Computed values

formula & space group & system & functional & volume [Å3/atom] & experimental value \\
\hline
NbWIrCu & Pmm2 & - & r2SCAN & 14.8 & - \\
Sr$_{5}$CaAg$_{4}$Zn$_{2}$ & C2/m & at 8 GPa & r2SCAN+D4 & 23.9 & - \\
YNi$_{4}$Sn & Cmmm & - & WC & 14.7 & - \\
Mg$_{2}$NiAg & Fm$\bar{3}$m & - & LDA & 15.0 & - \\
AgInSn & R$\bar{3}$m & - & PET-OMAD-S (machine-learned potential) & 23.8 & - \\
In7SnPb & P312 & - & PET-OMAD-S (machine-learned potential) & 26.3 & - \\
SiSe$_{2}$ & Ibam & at 6 GPa & rVV10 & 22.9 & - \\
Bi2Se3 & C2/m & - & r2SCAN+D3(BJ)-ATM+SOC & 29.0 & Bi2Se3 (R-3m): volume = 28.38 Å³/atom (diffraction) \\
NiMoP$_{2}$ & P6$_{3}$/mmc & - & SevenNet-l3i5 (machine-learned potential) & 13.6 & - \\
Cd$_{3}$Zn$_{2}$Se$_{2}$S$_{2}$Te & Imm2 & - & r2SCAN & 25.9 & - \\
Mg2CdHg4S7 & R3m & +1% biaxial strain in the (0001) plane & AM05 & 25.3 & - \\
VZr2S3Se3 & P3m1 & - & rVV10 & 22.9 & - \\